Calculated properties

Calculations on otavite (CCdO3) with HSE06@PBE yield a calculated band gap of 4.67 eV.

With PBEsol, we obtain for GeNiPdSi (space group Pm, #6) a lattice constant a of 5.492 Å, a lattice constant b of 3.369 Å and a lattice constant c of 5.972 Å.

With r2SCAN, we obtain for a neutral Ge vacancy (site 2 of 6) in SnSi5Ge6 (space group P3m1) (48-atom cell) (remark: doubtful: a label or description may not fit the structure that was computed) a mean outward shift of the defect site's first shell of neighbours of -0.613 Å.

Calculations on AlCu3In2O6 (space group C2/m, #12) with PBEsol yield a calculated band gap of 0.65 eV.

When NiTiO3 (R-3) is measured, the saturation moment per atom is 0.446 μB (in a saturating field, 1.5 K, pulsed-field magnetisation). Calculations on ilmenite NiTiO3 (space group R-3) with BLYP (remark: not the ground state) yield a magnetic moment of 0.40 μB per atom.

With PBE+D3(BJ), we obtain for neutral S_Te (site 1 of 2) in Mo4SSe5Te2 (space group Pm, #6) (24-atom cell, from the pure elements) a formation energy of -1.29 eV.

With PBE+D3(BJ), we obtain for a two-dimensional structure of ordered InSe0.5S0.5 (space group P3m1, #156) (1 layer) a mean distance to the nearest neighbour of 2.594 Å, a height between the outermost atoms of 5.284 Å and a lattice constant a of 3.936 Å.

With HSE06@PBE, we obtain for the (11-20) hexagonal Li3P surface (space group P63/mmc, #194) (6.3 Å film) an electron affinity of 2.90 eV.

Calculations on neutral Va_Ge (next to 2 Ge, 3 Si and 5 W) in GeSiW (space group Amm2, #38) (24-atom cell, from the pure elements) with PET-MAD-S 1.6 (machine-learned potential) yield a formation energy of 1.16 eV.

With PBE, we obtain for the (010) ordered Al0.25Ga0.75N surface (space group Cm, #8) (4.8 Å film) an electron affinity of 4.15 eV.

Measurements on bulk GaInO4Zn (R-3m) find a band gap of 3.5 eV (single crystal). Calculations on the (11-20) GaInO4Zn surface (space group R3m, #160) (8.2 Å film) with HSE06 yield a calculated band gap of 3.14 eV.

Calculations on HfS4V (space group P2/m, #10) with PBE yield a magnetic moment of 0.17 μB per atom.